Zn3S2Se [P3m1], under 6 GPa pressure | Stillinger-Weber (force field) | atomic volume: 19.7 A^3/atom
bismuth oxyselenide (Bi2O2Se) [I4/mmm] | PBE | atomic volume: 19.1 A^3/atom; vs expt.: volume 18.49 Å³/atom (diffraction)
zinc-blende indium monoarsenide [F-43m], (001) in-plane biaxial strain of +2% | PET-OMat-S (machine-learned potential) | atomic volume: 30.2 A^3/atom; vs expt.: unstrained InAs (F-43m): volume 27.79 Å³/atom (diffraction)
In2Ga3N3As2 [R3m] | rev-vdW-DF2 | atomic volume: 17.1 A^3/atom
ordered Sc0.25In0.75N [P3m1], (0001) in-plane biaxial strain of +1.6% | PET-MAD-S 1.6 (machine-learned potential) | atomic volume: 15.5 A^3/atom
wurtzite gallium monoarsenide | PBE | atomic volume: 24.0 A^3/atom; vs expt.: GaAs (F-43m): volume 22.59 Å³/atom (diffraction)
Sn2Ge5Si5 [Pm] | PBE | atomic volume: 24.4 A^3/atom
ZnSiO3 [Cm] | MACE-MPA-0 (machine-learned potential) | atomic volume: 10.5 A^3/atom; vs expt.: ZnSiO3 (C2/c): volume 11.05 Å³/atom (diffraction)
rhabdophane-type neodymium(III) phosphate | PET-OMat-S (machine-learned potential) | atomic volume: 15.8 A^3/atom; vs expt.: NdPO4 (P21/c): volume 12.14 Å³/atom (diffraction)
VPBr [P-6m2] | LDA | atomic volume: 17.0 A^3/atom
tetragonal barium metatitanate [P4mm], (110) in-plane biaxial strain of -1.2% | rigid-ion Morse (force field) (remark: doubtful) | atomic volume: 12.6 A^3/atom; vs expt.: unstrained BaTiO3 (P4mm): volume 12.81 Å³/atom (298 K, diffraction)
Fe2PBr [R-3m], under 9 GPa pressure | PET-OMat-S (machine-learned potential) | atomic volume: 14.2 A^3/atom
GaAlIn2O6 [Cm], (100) in-plane biaxial strain of -3% | PBEsol | atomic volume: 11.7 A^3/atom
ZrTi3Si2Ge2 [Pm] | PBE | atomic volume: 16.4 A^3/atom
AlGaIn2P4 [P-4m2], (001) in-plane biaxial strain of -1% | GFN1-xTB (tight binding) | atomic volume: 23.6 A^3/atom
Mo5Nb2 [Fmmm], ε_[100] = +2%, uniaxial | PBEsol | atomic volume: 16.0 A^3/atom
GeSi5 [P3m1] | revTPSS | atomic volume: 20.6 A^3/atom
TcN [Pm-3m], at 6 GPa | PBE | atomic volume: 10.7 A^3/atom
SnZn2GeO6 [R3], (0001) in-plane biaxial strain of +1% | PBE | atomic volume: 10.9 A^3/atom
gamma′-Ni3Ti | PBEsol | atomic volume: 11.3 A^3/atom; vs expt.: Ni3Ti (P63/mmc): volume 11.67 Å³/atom (diffraction)
ordered Sn0.4Ge0.6 [R-3m], (0001) in-plane biaxial strain of -1.6% | PBE | atomic volume: 28.1 A^3/atom
ordered Si0.5Ge0.5O2 [P2_1] | SevenNet-0 (machine-learned potential) | atomic volume: 16.2 A^3/atom
Fe [I4/mmm], +2.4% biaxial strain in the (001) plane | r²SCAN | atomic volume: 11.8 A^3/atom; vs expt.: unstrained Fe (Im-3m): volume 11.78 Å³/atom (diffraction)
Rb2TeBrF6 [Fm-3m] | SevenNet-0 (machine-learned potential) | atomic volume: 24.3 A^3/atom
AlBNP [P-6m2] | r2SCAN+rVV10 | atomic volume: 14.8 A^3/atom
NiFe2Ru [P4/mmm], ε_[001] = +3%, uniaxial | PBEsol | atomic volume: 11.6 A^3/atom
NiCoMn2 [Pmmm], under 8 GPa pressure | PBEsol | atomic volume: 10.2 A^3/atom
Sn2ZnHgO6 [R3], (0001) in-plane biaxial strain of +2.4% | PBE | atomic volume: 13.3 A^3/atom
FeO [Fm-3m], +1% biaxial strain in the (001) plane | LDA | atomic volume: 9.2 A^3/atom; vs expt.: unstrained FeO (Fm-3m): volume 10.12 Å³/atom (298 K, diffraction)
MnKSb [P4/nmm] | PBEsol | atomic volume: 27.6 A^3/atom; vs expt.: volume 29.00 Å³/atom (diffraction)
GePb3C3Sn [Pm] | PET-MAD-S 1.6 (machine-learned potential) | atomic volume: 21.3 A^3/atom
Na3Ag3P2 [Pmmm] | PBEsol | atomic volume: 24.5 A^3/atom